Calculated properties

alpha-quartz GeO2 (P3_221, No. 154)
functional: MACE-MPA-0 (machine-learned potential)
atomic volume: 14 Å³ per atom
observed: volume = 13.54 Å³/atom (298 K, diffraction)

ReSTe (F-43m, No. 216)
functional: SevenNet-0 (machine-learned potential)
atomic volume: 23 Å³ per atom
observed: volume = 21.19 Å³/atom (diffraction)

cadmium magnesium zinc telluride Cd3Mg2ZnTe6 (P31m, No. 157)
functional: DFT-PBEsol
atomic volume: 33 Å³ per atom

scandium indium nitride Sc2InN3 (C2/m, No. 12)
functional: DFT-PBEsol
atomic volume: 12 Å³ per atom

GaInO3 (R3c)
functional: DFT-PBE
atomic volume: 11 Å³ per atom
observed: GaInO3 (P63/mmc): volume = 11.42 Å³/atom (diffraction)

face-centered cubic Ag
functional: DFT-PBE
atomic volume: 18 Å³ per atom
observed: volume = 17.06 Å³/atom (diffraction)

scandium niobium oxide ScNbO4 (I-4m2, No. 119)
functional: DFT-r2SCAN
atomic volume: 13 Å³ per atom

Al2AsSb (Pmn21)
functional: PW91
atomic volume: 27 Å³ per atom

titanium vanadium oxide TiVO4 (I-4m2, No. 119)
functional: DFT-PBE
atomic volume: 11 Å³ per atom

Al3Ni (Pm-3m)
functional: DFT-PBEsol
atomic volume: 14 Å³ per atom

ordered Cs0.5Rb0.5Au (P4/mmm, No. 123)
functional: PET-MAD-S 1.6 (machine-learned potential)
atomic volume: 36 Å³ per atom

lead ruthenium iron oxide Pb2RuFeO6 (Fm-3m, No. 225)
functional: MACE-MPA-0 (machine-learned potential)
remark: not the ground state
atomic volume: 13 Å³ per atom